DFT results

Formula; Space group; System; Theory; Remark; Result; experiment
CCrV; No. 18; -; r2SCAN; -; E_f -0.28 eV atom⁻¹; -
AuNiSn2; No. 164; -; r2SCAN; -; atomic volume 19.5 Å³/atom; -
Sr3Al2O6; P21; -; r2SCAN+rVV10; -; net magnetization 0.00 μB per atom; -
Mo13V2 (0 1 -1); No. 2; -; r2SCAN; -; surface energy per unit area 3.20 J/m²; -
Ti3VC4; Cmmm; -; r2SCAN; -; net magnetization 0.00 μB per atom; -
Cd2SeTe; No. 115; -; r2SCAN+rVV10; -; "particle elongation (Gibbs–Wulff construction) 1; flatness of the equilibrium crystal habit 1.009; percentage of total facet area from the dominant form in the equilibrium morphology 64 %; weighted surface energy of the Wulff shape 0.40 J/m²; energy of formation of a 5 nm nanocrystal -0.506 eV atom⁻¹; degree of sphericity of the equilibrium crystal habit 0.92"; -
NPd32; No. 215; without spin polarization; r2SCAN; -; E_f 0.05 eV atom⁻¹; -
PtRbSn2; No. 63; -; r2SCAN+rVV10; -; E_f -0.47 eV atom⁻¹; -
Se2Te; No. 5; -; evGW0; -; computed energy band gap 1.25 eV; -
rock-salt PbTe; Fm-3m; -; HSE06; -; computed energy band gap 1.16 eV; band gap = 0.19 eV (rock salt, 4 K, earlier experiment)
InTeTm2; No. 123; -; r2SCAN+rVV10; -; "shear elastic modulus 22 GPa; E 59 GPa"; -
O6Sn2Ti; No. 136; -; HSE06; -; computed energy band gap 3.54 eV; -
GaNaO8S2; No. 12; -; r2SCAN+rVV10; -; E_f -1.79 eV atom⁻¹; -
Ag8CoGe3Hg4O16 (1 1 0); No. 5; -; r2SCAN; may be polar; surface energy per unit area 0.70 J/m²; -
Ca4O5Sr; No. 12; -; r2SCAN; -; atomic volume 14.4 Å³/atom; -
TaZr; No. 227; without spin polarization; r2SCAN; -; E_f 0.04 eV atom⁻¹; -